DFT results

PBEsol predicts that tetragonal RbNbO3 (P4mm, No. 99) has a cell volume per atom of 16 Å³/atom. When RbNbO3 (P-1) is measured, the volume is 17.27 Å³/atom (diffraction).
r2SCAN gives trigonal TiSiC2 (P3m1, No. 156) (biaxial ε∥ = +2%, (0001) plane) a cell volume per atom of 12 Å³/atom.
PBEsol predicts that orthorhombic TiTaGe2 (Pmm2, No. 25) (biaxial ε∥ = +2%, (100) plane) has a cell volume per atom of 16 Å³/atom.
PET-OMat-S (machine-learned potential) predicts that monoclinic Sn7Se6Te (C2/m, No. 12) has a cell volume per atom of 28 Å³/atom.
AM05 predicts that GaAlSb2 (Cm) (+1% biaxial strain in the (001) plane) has a cell volume per atom of 23 Å³/atom.
MACE-MPA-0 (machine-learned potential) predicts that rhombohedral In2Al2O3S3 (R3, No. 146) has a cell volume per atom of 15 Å³/atom.
r²SCAN+D4 gives InN a cell volume per atom of 16 Å³/atom. Measurements on it find a volume of 15.39 Å³/atom (diffraction).
PET-MAD-S 1.6+D3(BJ) (machine-learned potential) predicts that tetragonal SrAl2ZrO6 (P4/mmm, No. 123) (4 GPa) has a cell volume per atom of 10 Å³/atom.
r2SCAN predicts that orthorhombic TaOS (Cmmm, No. 65) has a cell volume per atom of 15 Å³/atom.
PET-MAD-S 1.6 (machine-learned potential) predicts that hexagonal Rb2Te (P6_3/mmc, No. 194) (6 GPa) has a cell volume per atom of 33 Å³/atom.
PBEsol predicts that SrMgF4 (P4/mmm) has a cell volume per atom of 13 Å³/atom. When SrMgF4 (P21) is measured, the volume is 13.20 Å³/atom (150 K, diffraction).
optB86b-vdW gives C54 TiGe2 (Fddd) a cell volume per atom of 16 Å³/atom. When TiGe2 (Fddd) is measured, the volume is 15.97 Å³/atom (diffraction).